Calculated properties

compound, symmetry, theory, result, experimental value
InOBr, Pmmn, DFT-HSE06, computed smallest direct gap 3.51 eV, -
AlSr₂SbO₆, Fm3̄m, DFT-HSE06, computed smallest direct gap 4.13 eV, -
Tl3MnBr5, C2/c, r2SCAN+U+rVV10, computed smallest direct gap 2.42 eV, -
CdZnS2, I-42d, DFT-HSE06, computed smallest direct gap 2.64 eV, -
Y2SeS2, Fddd, DFT-HSE06, computed smallest direct gap 2.36 eV, -
PdHgS₂, C2/m, DFT-HSE06, computed smallest direct gap 2.38 eV, -
γ-FeO₂H, Cmc2₁, DFT-PBE, computed smallest direct gap 0.58 eV, -
RbPO₃, Cc, DFT-HSE06, computed smallest direct gap 6.77 eV; crystallographic density D_x 2.97 g/cc; energy relative to competing phases 5 meV per atom, -
UGd₂O₄N, R3m, DFT-r2SCAN, computed smallest direct gap 0.38 eV, -
KGeCl₃, P2₁3, DFT-HSE06, computed smallest direct gap 4.71 eV, -
AlGaCu₂Se₄, P222₁, DFT-HSE06, computed smallest direct gap 1.80 eV, -
GaTlF₄, P4/mbm, DFT-PBEsol, computed smallest direct gap 4.22 eV, -
ThNH, P6₃/mmc, HSEsol, computed smallest direct gap 2.75 eV; crystallographic density D_x 11.30 g/cc; energy relative to competing phases 156 meV per atom, -
AgCl, R3m, DFT-HSE06, computed smallest direct gap 1.31 eV, "AgCl (Fm-3m): smallest direct gap 5.1 eV (roughly, at an unstated temperature, from the absorption edge)"
Al₂ZnSiP₄, I4̄, DFT-HSE06, computed smallest direct gap 2.02 eV, -
CsKTa2O6, C2/m, DFT-HSE06, computed smallest direct gap 5.23 eV, -
NiCsF₄, P6̄2m, r2SCAN+U, computed smallest direct gap 1.10 eV, -
ZnSr₂N₂, I4/mmm, DFT-HSE06, computed smallest direct gap 1.67 eV, -
α-V₂Cu₂O₇, -, DFT-HSE06, computed smallest direct gap 3.51 eV, -
NaMnF5, Immm, DFT-HSE06, computed smallest direct gap 3.97 eV; crystallographic density D_x 2.93 g/cc, -
Sr5Ca3Si4, Pm, DFT-HSE06, computed smallest direct gap 0.83 eV, -
CdMg₂AsAt₃, Pmm2, r2SCAN+rVV10, computed smallest direct gap 1.72 eV, -
MgCdSe₂O₆, P2₁/c, DFT-HSE06, computed smallest direct gap 5.34 eV, -
PtZnF₆, R3̄, DFT-PBE, computed smallest direct gap 1.99 eV, -
Li3ZnAlS4, Pc, r2SCANh, computed smallest direct gap 4.89 eV; crystallographic density D_x 2.42 g/cc; energy relative to competing phases 48 meV per atom, -
PtGeTe, Pca21, r2SCAN+rVV10, computed smallest direct gap 0.63 eV, -
ReBaO₄, I4₁/a, DFT-r2SCAN, computed smallest direct gap 0.88 eV, -
Cr₃Fe₃O₈, Pmma, r2SCAN+U, computed smallest direct gap 1.81 eV, -
Ti₂N₂BrCl, Pmmn, DFT-HSE06, computed smallest direct gap 1.20 eV, -
Cd₃LiKS₄, R3m, HSEsol, computed smallest direct gap 2.36 eV; crystallographic density D_x 4.02 g/cc; energy relative to competing phases 7 meV per atom, -
BeBaSi₂Te₆, I4/mcm, DFT-HSE06, computed smallest direct gap 1.56 eV, -
Ba₃SiO₅, I4/mcm, DFT-HSE06, computed smallest direct gap 5.04 eV, -